ZnCd$_3$S$_2$Te$_2$ (Pm) / PBE / average distance between Te and its 4 nearest neighbours 2.759 Å
Cd2ZnSe3 (P3m1) / PBE+D3(BJ) (remark: doubtful: it includes the strain energy of another functional's geometry) / heat of formation -0.56 eV per atom
PbZrO$_3$ (lead zirconium oxide) (P4mm) / WC / conduction-band effective mass 0.32 m0
GaSe (gallium selenide), sheet, 2L, θ = 180°, Se-over-hollow registry / PBE+D3(BJ) / ionisation energy 5.45 eV
wurtzite HgTe / WC / atomic volume 34.9 Å3/atom; vs measured: HgTe (F-43m): volume 33.50 Å³/atom (diffraction)
Li2Al3Ag3 (Pmmm), 1 + 1 superlattice / optB86b-vdW / density of electronic states g(E) within roughly 0.4 eV on either side of the Fermi level 0.236 states/eV per atom
Cs$_2$Se (cesium selenide) (Fm-3m) / GW (G₀W₀@PBE) / theoretical E$_{gap}$ 3.26 eV
NaLiTe$_2$ (sodium lithium telluride) (P3m1) / PBE+D3(BJ) (remark: doubtful: it includes the strain energy of another functional's geometry) / heat of formation -0.66 eV per atom
Pd (Fm-3m) / LDA / Drude ħω_p (rms average over x, y and z) 7.620 eV / ρ$_{0λ}$ averaged over transport directions 3.970 10⁻¹⁶ Ω m²; vs measured: plasma energy 5.46 eV (Drude fit by eye to infrared optical constants)
InTe (indium telluride), sheet, parallel-stacked bilayer with Te in the hollow position / PBE+D3(BJ) (remark: doubtful) / ionisation energy 4.97 eV
Hf4CN3 (C2/m) / r2SCAN / density of electronic states g(E) within roughly 0.4 eV on either side of the Fermi level 0.251 states/eV per atom
SnSb2Te4, sheet / r2SCAN / ionisation energy 4.99 eV
In2Te3, sheet, two layers, parallel, Te over a deeper Te / r2SCAN+D3(BJ) / electron work function 5.36 eV
Mn2CuCoGe2 (P-6m2) / SCAN / density of electronic states g(E) within roughly 0.4 eV on either side of the Fermi level 0.496 states/eV per atom / spin polarization near the Fermi level -26.88 % / highest spin magnetic moment among all atomic sites 3.498 μ_B
In$_2$MnNi intermetallic (P4/mmm) / PBE / net spin moment 0.80 μ_B/atom
Zn$_2$Mg$_2$SSe$_2$Te (Fmm2), 1:1 superlattice / MACE-MPA-0 (machine-learned potential) / bulk modulus K 48 GPa
Ti$_2$MoWC$_2$ (titanium molybdenum tungsten carbide) (P3m1), 2:2 superlattice / r2SCAN / density of electronic states g(E) within roughly 0.4 eV on either side of the Fermi level 0.431 states/eV per atom
NiPd (P4/mmm), 3 + 3 superlattice / PBEsol / atomic volume 12.5 Å3/atom
WSSe, sheet / LDA+SOC (remark: doubtful) / ionisation energy 5.79 eV
Pd2GeSi (Pmc21) / revPBE / theoretical E$_{gap}$ 0.00 eV
InTlK$_2$O$_2$Se$_2$ (Pmm2), 2:2 superlattice / PBE+D3(BJ) / heat of formation -0.91 eV per atom
Mg$_3$P$_2$ (magnesium phosphide) (Pn-3m) / PBEsol / atomic volume 21.4 Å3/atom; vs measured: volume 20.75 Å³/atom (diffraction)
Co2Pd2BiSbAs2 (Pmm2), 2 + 2 superlattice / PET-OMat-S (machine-learned potential) / heat of formation -0.16 eV per atom
MnP-type PdSi / PBE / density of electronic states g(E) within roughly 0.4 eV on either side of the Fermi level 0.264 states/eV per atom
BNbO$_4$ (I4$_1$/amd) / PBEsol / volumetric mass density 5.255 g/cm³ / average nearest-neighbour interatomic distance 1.564 Å / lattice parameter a 6.225 Å / unit-cell edge length c 5.471 Å / average distance between Nb and its 8 nearest neighbours 2.068 Å; vs measured: density 5.27 g/cm³ (zircon type, X-ray density), a = 6.214, c = 5.476 Å (zircon type)
ZrHfCN (P3m1), 1:1 superlattice / PBE / volumetric mass density 9.883 g/cm³ / average nearest-neighbour interatomic distance 2.305 Å / lattice parameter a 3.219 Å / unit-cell edge length c 5.539 Å / average distance between N and its 6 nearest neighbours 2.332 Å / average distance between C and its 6 nearest neighbours 2.303 Å
Al$_2$AsP (P3m1), 3:3 superlattice / SevenNet-0 (machine-learned potential) / heat of formation -0.57 eV per atom
MoTe$_2$ (molybdenum telluride), sheet, 180°-twisted bilayer, Te-on-Mo stacking / HSE06@PBE / E$_{vac}$ − E$_{CBM}$ 3.51 eV
AlGaSb2 (P3m1), 4 + 4 superlattice / LDA / theoretical E$_{gap}$ 0.18 eV
BiSbSeTe$_2$, sheet / PBE+D3(BJ) (remark: doubtful) / E$_{vac}$ − E$_{CBM}$ 4.33 eV
TaSF$_2$ (P4/mmm) / PBEsol / lattice parameter a 4.048 Å / unit-cell edge length c 4.664 Å / volumetric mass density 5.455 g/cm³ / average nearest-neighbour interatomic distance 2.101 Å / average distance between Ta and its 4 nearest neighbours 2.024 Å
InGaS$_2$ (indium gallium sulfide), sheet / PET-OMat-S+D3(BJ) (machine-learned potential) / heat of formation -0.57 eV per atom